Computed values

NbZr2SiC4 (P3m1) was studied in HSE, where its formation energy equals -0.1 eV/atom.
When Si (Fd-3m) at ambient pressure is measured, the volume is 20.02 Å³/atom (300 K, diffraction). bct elemental silicon (I4/mmm) (at a pressure of 6 GPa) was studied in SCC-DFTB (tight binding), where its volume equals 20 Å³/atom.
Cs4RbCuO2Se (P4/mmm) was studied in MACE-MPA-0 (machine-learned potential), where its shear modulus (Hill average) equals 7.88 GPa, its Young's modulus (Hill average) equals 20.92 GPa, its elastic constant C11 equals 35.92 GPa, its elastic constant C12 equals 10.75 GPa, its elastic constant C13 equals 11.33 GPa and its elastic constant C33 equals 43.72 GPa.
Au6Ag (P4/mmm) was studied in r²SCAN, where its formation energy equals 0.0 eV/atom.
Within HSE, LiBa4B3N6 (Im-3m) is found to have a calculated band gap of 3.3 eV.
Within GGA-PBEsol, SrCeHg2 (P4/mmm) (remark: doubtful: the cell and its end members may not have kept one structure) is found to have an energy of mixing from CeHg and SrHg in the Pm-3m structure of 17.63 meV/atom.
Within SG4, AgGaSiSe4 (I-4) (remark: doubtful: it includes the strain energy of another functional's geometry) is found to have a formation energy of -0.4 eV/atom.
CaY3 (P-6m2) was studied in AM05, where its volume equals 33 Å³/atom.
Al2C3 (C2/m) (at the lattice parameters of Mg2C3) was studied in GGA-PBEsol, where its density of states within about 0.2 eV of the Fermi level equals 0.318 states/eV per atom.
Within PET-OMat-S (machine-learned potential), TiSiC2 (P-4m2) is found to have an elastic constant C44 of 28.74 GPa, a Poisson's ratio (Hill average) of 0.370, a longitudinal speed of sound in a polycrystal of 8.272 km/s, a transverse speed of sound in a polycrystal of 3.752 km/s and an elastic Debye temperature of 550.6 K.
Pb3Se2Te (P-3m1) was studied in GGA-PBEsol, where its volume equals 30 Å³/atom.
Within HSE, Cs3Cl2I (P-3m1) is found to have a calculated smallest direct gap of 4.886 eV.
Within mBEEF, L12 NbCo3 is found to have a density of states within about 0.2 eV of the Fermi level of 0.675 states/eV per atom and a mean Fermi velocity of 3.091 10⁵ m/s.
Within GGA-PBEsol, Rb3KH4 (Pm-3m) is found to have a volume of 25 Å³/atom.
Within HSE, tau-MnAl (P4/mmm) (remark: doubtful; without LO-TO splitting) is found to have a highest zone-center phonon frequency of 265 cm-1.
Within GGA-PBEsol, LaCN2F (Cmcm) is found to have a shear modulus (Hill average) of 40.83 GPa, a Young's modulus (Hill average) of 108.5 GPa, a Poisson's ratio (Hill average) of 0.329, a longitudinal speed of sound in a polycrystal of 5.611 km/s and a transverse speed of sound in a polycrystal of 2.832 km/s.